DFT results

| compound | symmetry | system | experiment | functional | remark | result |
|---|---|---|---|---|---|---|
| SnPdBaSi₂ | I4mm, tetragonal | - | - | r²SCAN | without LO-TO splitting | highest-frequency Γ mode without LO–TO splitting 279 1/cm |
| SiSn | Pmma, orthorhombic | - | - | GGA-PBEsol | without LO-TO splitting | highest-frequency Γ mode without LO–TO splitting 403 1/cm |
| Zr3Ru3Ir3Al2In | Imm2 | - | - | r²SCAN | - | average distance from In to its 8 nearest neighbors 2.799 angstrom |
| Cd₄La₃CaSi₄ | C2/m, monoclinic | - | - | MACE-MPA-0 (machine-learned potential) | doubtful: the cell and its end members may not have kept one structure | enthalpy of mixing ΔH_mix from the P63/mmc end members LaCdSi and CaCdSi -2.742 meV per atom |
| VPt | P4/mmm | +4.5% biaxial strain in the (100) plane | unstrained VPt (P4/mmm): volume 14.08 Å³/atom (diffraction) | GGA-PBEsol | - | mean atomic volume 14.8 Å³ per atom |
| IrVZr | Imma, orthorhombic | - | - | GGA-PBEsol | - | K_0 221 GPa |
| Co4S3OCl4 | P3m1 | - | - | rVV10 | - | elastic tensor component C33 36.32 GPa; elastic tensor component C44 6.53 GPa; Hill-averaged Poisson ratio 0.286 |
| half-Heusler PdTiGe | - | - | PdTiGe (P-62m): volume 15.52 Å³/atom (293 K, diffraction) | vdW-DF2 | - | mean atomic volume 19.2 Å³ per atom |
| GaNaBr₃ | C2/m, monoclinic | - | - | GGA-PBEsol | - | average electron effective mass 1.14 m0 |
| Mg2CdHg4S7 | R3m | - | - | GGA-PBEsol | without LO-TO splitting | highest-frequency Γ mode without LO–TO splitting 370 1/cm |
| AgCuBeGeTe₄ | I4̄, tetragonal | - | - | DFT-LDA | - | density of states N(E) averaged over approximately E_F ± 0.2 eV 0.238 states/eV per atom |
| In₂NP | P3m1, trigonal | +1.5% biaxial strain in (0001), no Poisson relaxation | - | DFT-LDA | - | calculated band gap 0.00 eV |
| MoMgN₂ | P6₃/mmc, hexagonal | +2.4% (112̄0) biaxial strain | - | HSE03 | - | calculated band gap 1.18 eV |
| Al₅Ta₃ | Pmmm, orthorhombic | - | - | r²SCAN | - | density of states N(E) averaged over approximately E_F ± 0.2 eV 0.446 states/eV per atom |
| In₂Zn₂MgO₆ | R3m, rhombohedral | -2% (112̄0) biaxial strain | - | HSE | - | calculated band gap 2.54 eV |
| SnRb₂Cl₂I₄ | C2/m, monoclinic | - | - | r²SCAN | doubtful | average electronic part of the relative permittivity 3.543; isotropically averaged refractive index n(λ → ∞) 1.882 |
| ZnAuRuZr | I4̄m2, tetragonal | - | - | MACE-MPA-0 (machine-learned potential) | - | arithmetic mean of the Voigt and Reuss shear moduli 47.07 GPa; Hill-averaged Young's modulus 129.0 GPa; elastic tensor component C11 194.3 GPa; elastic tensor component C12 156.7 GPa; elastic tensor component C13 144.3 GPa; elastic tensor component C33 218.5 GPa |
| Ga₂SeTe₂ | Imm2, orthorhombic | - | - | r²SCAN | - | formation energy per atom -0.49 eV/atom |
| W₄S₃Se₅ | P3m1, trigonal | -2.4% (0001) biaxial strain | - | r2SCAN+D3(BJ) | - | a 3.169 angstrom; c lattice constant 25.90 angstrom; mass density 9.040 g/cm³; nearest-neighbor distance averaged over all atoms 2.453 angstrom; shortest bond length from Se to its first coordination sphere 2.505 angstrom; d_max from Se to its first coordination shell 2.512 angstrom |
| LuSbI₆ | C2, monoclinic | -1% (001) biaxial strain | - | rVV10 | - | mean atomic volume 40.9 Å³ per atom |
| Zn₂RuLu | I4/mmm, tetragonal | - | - | PBEsol+DMFT | - | long-time d-shell moment in the paramagnet (maximum over sites) 0.106 μ_B; maximum short-time (τ = 0) d-shell moment 1.402 μ_B; quasiparticle mass enhancement factor m*/m_b 1.107 |
| InY₃O | Pm3̄m, cubic | - | - | optB86b-vdW | - | mean atomic volume 21.4 Å³ per atom |
| Ag₂BeGeSe₄ | I4̄, tetragonal | - | - | r2SCAN+rVV10 | - | directionally averaged hole effective mass (harmonic mean) 0.341 m0 |
| AlZr3 | Pmm2 | on the lattice of MgZr3 | - | HSE | - | density of states N(E) averaged over approximately E_F ± 0.2 eV 0.818 states/eV per atom; average band velocity magnitude at E_F 2.834 10⁵ m/s |
| TaNi | P4/nmm | +1.5% biaxial strain in the (001) plane | - | EAM (force field) | - | lowest q = 0 optical phonon frequency ν_opt (minus sign if imaginary) 111.0 1/cm |
| In2AlN3 | P-3m1 | at 6 GPa | - | GGA-PBEsol | - | lowest q = 0 optical phonon frequency ν_opt (minus sign if imaginary) 119.7 1/cm; direction-averaged lattice contribution to the thermal conductivity at 300 K 11.64 W/mK; κ_lat ⊥ c at 300 K 11.18 W/mK; κ_ph ∥ c at 300 K 12.54 W/mK; isotopically pure lattice thermal conductivity κ_pure at 300 K, averaged over x, y and z 11.65 W/mK |
| Zn₃Hg₂S₂Te₃ | R3m, rhombohedral | - | - | HSE | - | calculated band gap 0.18 eV |
| Mn₅Mg₂Se₂Te₅ | R3m, rhombohedral | - | - | HSE | not the ground state | calculated band gap 1.36 eV |
| SnCa₂S₃ | P3̄m1, trigonal | - | - | r²SCAN | - | directionally averaged hole effective mass (harmonic mean) 0.462 m0 |
| SnSi₂Ge₃ | I4̄m2, tetragonal | [001] axis strained uniaxially by -2% | - | LC-ωPBE | - | calculated direct band gap 4.907 eV |
| Li₂RbCsTe₂ | P4mm, tetragonal | - | - | GGA-PBEsol | - | elastic tensor component C13 12.00 GPa; elastic tensor component C33 25.85 GPa; elastic tensor component C44 7.19 GPa; Hill-averaged Poisson ratio 0.263; polycrystalline longitudinal elastic wave velocity v_l 2.760 km s⁻¹; transverse wave speed c_T in a polycrystalline solid 1.565 km s⁻¹ |
| LiRbSe | P4/nmm, tetragonal | lattice parameters set to KLiSe values | - | PET-OMat-S (machine-learned potential) | - | K_0 31 GPa |